r²SCAN+D3(BJ) run on monoclinic Pd1 S4 Se2 Ta2 [C2/m, #12] finished: mean distance from the Pd site to its 4 nearest neighbours = 2.393 Å
rMGGAC run on orthorhombic gallium orthotantalate (GaTaO₄) [Cmmm, #65] finished: calculated band gap = 2.7 eV [experimental value: GaTaO4 (P2/c): band gap 4.61 eV (powder, diffuse reflectance)]
DFT (LDA) run on triclinic Al1 O1 P1 Se2 Te1 [P1, #1] (remark: doubtful: it includes the strain energy of another functional's geometry) finished: energy of formation = -0.8 eV per atom
DFT-r2SCAN run on YZr3N4 [Pm-3m] finished: Poisson's ratio (Hill average) = 0.222, longitudinal speed of sound in a polycrystal = 8.131 km/s, transverse speed of sound in a polycrystal = 4.862 km/s, elastic Debye temperature = 688.3 K
PET-MAD-S 1.6 (machine-learned potential) run on cubic Bi1 Cd1 Na1 [F-43m, #216] finished: lowest optical phonon at the zone centre (negative if imaginary) = 95.27 cm⁻¹
DFT-r2SCAN run on ZnIn2O4 [Imma], on the lattice of ZnGa2O4 finished: calculated smallest direct gap = 1.536 eV
r²SCAN+D3(BJ)-ATM run on V2AlC MAX phase [P63/mmc], -3% uniaxial strain along [11-20] finished: volume = 12 Å³ per atom
DFT-PBEsol run on rhombohedral Ca1 Cl1 N1 Sr1 [R3m, #160] finished: static permittivity = 15
MGGAC run on cubic Co1 Cr1 Fe1 Pb1 [F-43m, #216] finished: calculated band gap = 0.0 eV
HISS run on CsRbGeBrCl3 [Imm2] finished: volume = 35 Å³ per atom
MACE-MPA-0 (machine-learned potential) run on tetragonal Co2 Ga1 Hf1 [P4/mmm, #123], -1.5% biaxial strain in the (001) plane finished: energy relative to the unstrained cell = 3.552 meV/atom, mean in-plane stress, positive in tension = -2.796 GPa
DFT-PBEsol run on tetragonal Ag1 Mg1 Y2 [P4mm, #99] finished: elastic Debye temperature = 222.8 K
GW (G0W0 from HSE06) run on monoclinic Hf3 O8 Sr2 [C2/m, #12] finished: calculated band gap = 6.6 eV
RPA@r²SCAN run on trigonal In1 K1 O2 [P-3m1, #164] finished: energy of formation = -1.8 eV per atom
r²SCAN+D3(BJ) run on SnTeSe4 [C2/m] finished: hole mass (harmonic mean over directions) = 0.423 m_e
PET-OMAD-S (machine-learned potential) run on tetragonal Ge1 Si3 Sn2 [I-4m2, #119], +2% biaxial strain in the (001) plane finished: volume = 25 Å³ per atom
DFT-PBEsol run on Ga3AlO6 [R-3] finished: mean electronic relative permittivity = 4.092, long-wavelength refractive index (mean over directions) = 2.023, birefringence (extraordinary less ordinary index) = -0.033
DFT-HSE06 run on tetragonal Ca1 N2 Ti1 [I-42d, #122] finished: calculated smallest direct gap = 3.851 eV
r²SCAN+D4 run on tetragonal Ag1 Cu1 [P4/nmm, #129] (remark: doubtful) finished: mean Fermi velocity = 11.22 10⁵ m/s
DFT-r2SCAN run on In2Al3P2Sb3 [R3m], on the lattice of In2Al3As2Sb3 (remark: without LO-TO splitting) finished: top optical phonon = 405 cm⁻¹
PBEsol+DMFT run on tetragonal ordered Hf₀.₅Ti₀.₅GeO₄ [I-4, #82], on the lattice of HfZrGe2O8 finished: largest lasting moment of a d shell in the paramagnet = 0.029 μB, largest instantaneous moment of a d shell = 1.143 μB
DFT-r2SCAN run on Heusler TiNi₂Ga (remark: without LO-TO splitting) finished: top optical phonon = 259 cm⁻¹
PET-OMAD-S (machine-learned potential) run on rhombohedral La1 P1 S1 Sc1 [R3m, #160] finished: bulk modulus = 90 GPa
PBEsol+DMFT run on rhombohedral H6 Mn1 Pt1 [R-3, #148] finished: calculated band gap = 1.7 eV